CaAl₂Se₄ [R3̄m, rhombohedral] / DFT-r2SCAN / heat of formation: -1.31 eV/atom
Fe₉C₂ [P321, trigonal] / r²SCAN with spin-orbit coupling, self-consistent / MAE per unit volume K in r2SCAN with self-consistent spin-orbit coupling: 2.96 MJ/m³ / magnetocrystalline anisotropy energy per magnetic site in r2SCAN with self-consistent spin-orbit coupling: 0.244 meV
WOs₃(202̄1) surface [P6₃/mmc, hexagonal] / DFT-r2SCAN / vacuum work function: 5.11 eV
MgBeW₂N₄ [R3m, rhombohedral] / DFT-r2SCAN / theoretical density: 10.16 g/cm³ / energy above the convex hull of competing phases: 44 meV per atom / atomisation energy per atom: 6.03 eV/atom
V4WO9 [P-1] / a test of r²SCAN+U's magnetic order (no splitting calculated) (remark: not an altermagnet) / HSE06-calculated average altermagnetic (AM) splitting of opposite-spin bands: 0.000 eV
BaCu3PSe5 [P-1] / DFT-r2SCAN / atomic volume: 24.2 Å3/atom
BaCo2O3 [Fdd2] / r²SCANh / maximum atomic magnetic moment μ_max: 2.43 μ_B / magnetization: 0.00 T / energy of the lowest non-ferromagnetic order relative to the ferromagnetic state: -32 meV per magnetic atom
nantokite (CuCl) / SCAN / atomic volume: 19.1 Å3/atom; vs measured: volume 19.90 Å³/atom (diffraction)